DFT results

We ran HSE06+D3 on bct In and found that its V/N is 24.8 Å3/atom. Experimentally, In (I4/mmm) has a volume of 26.14 Å³/atom (diffraction).
We ran revPBE+D3 on layered perovskite Sr2TiO4 and found that its E_form is -3.07 eV atom⁻¹. Experiment gives it a formation enthalpy of -2287.4 kJ/mol (298 K).
We ran r2SCAN+D4 on NaBrO3 (space group P213) and found that its rigidity modulus μ of the isotropic aggregate is 19.8 GPa, its polycrystalline elastic modulus E is 49.8 GPa, its isotropic Poisson ratio ν is 0.261, its elastic modulus C11 is 66.7 GPa, its elastic modulus C12 is 18.7 GPa and its elastic modulus C13 is 18.7 GPa. In the lab, it shows a shear modulus of 16.68 GPa (cubic, single crystal, 298 K, Hill average of single-crystal constants, adiabatic, ultrasonic pulse), a Poisson's ratio of 0.265 (cubic, single crystal, 298 K, Hill average of single-crystal constants, adiabatic, ultrasonic pulse), a C11 of 57.32 GPa (single crystal, 298 K) and a C12 of 19.1 GPa (cubic, single crystal, 298 K).
We ran an optimally tuned hybrid on NaCl (based on the r2SCAN crystal structure) and found that its calculated bandgap energy is 9.06 eV. In the lab, it shows a band gap of 8.5 eV (rock-salt, approximate).
We ran MS2 on Zn4Si2O7(OH)2·H2O (space group Imm2) and found that its elastic modulus C33 is 120 GPa, its elastic modulus C44 is 16.8 GPa and its elastic modulus C66 is 22.1 GPa.
We ran GGA-PBEsol on matlockite-type BiOCl (remark: the highest of several in any direction) and found that its LO phonon frequency at Γ is 522 cm^-1.
We ran B3LYP on tetragonal PbTiO3 (space group P4mm) (remark: it relaxed far from the starting structure) and found that its V/N is 14.4 Å3/atom. In the lab, it shows a volume of 12.62 Å³/atom (298 K, diffraction).
When fluorite ThO2 is calculated with rev-vdW-DF2, the lattice parameter a is 5.599 Å. Measurements on it find a = 5.59 Å (cubic).
We ran GGA-PBEsol on AuIn2 (space group Fm-3m) and found that its E_form is -0.25 eV atom⁻¹. Experiment gives it a formation enthalpy of -18 kcal/mol (298.15 K).
When PtSe2 (space group P-3m1) is calculated with LAK, the lattice parameter a is 3.764 Å and the unit-cell parameter c is 5.893 Å. Experimentally, PtSe2 (P-3m1) has a = 3.728, c = 5.081 Å (Cd(OH)2 type, 293 K, X-ray powder diffraction).
We ran GGA-PBE on Cs2HfF6 (space group P-3m1) (remark: without LO-TO splitting) and found that its maximum zone-center phonon frequency (no LO-TO splitting) is 555 cm^-1.
We ran an optimally tuned hybrid with spin-orbit coupling on TlSe-type TlInTe2 (cell and ions relaxed in r2SCAN+rVV10) and found that its calculated bandgap energy is 0.87 eV. Measurements on it find a band gap of 0.86 eV (indirect).
We ran BLYP on Re2C (space group P63/mmc) and found that its lattice parameter a is 2.900 Å and its unit-cell parameter c is 9.990 Å. Experiment gives it a = 2.842, c = 9.858 Å (powder XRD).
We ran OFR2 on CrAs (space group Pnma) and found that its lattice parameter a is 5.521 Å, its unit-cell parameter b is 3.634 Å and its unit-cell parameter c is 6.138 Å. As measured, it has a = 3.49 Å (oP8, on the paper's own axes).
When eskolaite (Cr2O3) is calculated with r2SCAN+D4 (remark: the highest of several in any direction; with HSE06's ε∞), the LO phonon frequency at Γ is 755 cm^-1.
We ran vdW-DF3-opt2 on Nowotny–Juza LiCdP and found that its V/N is 18.7 Å3/atom.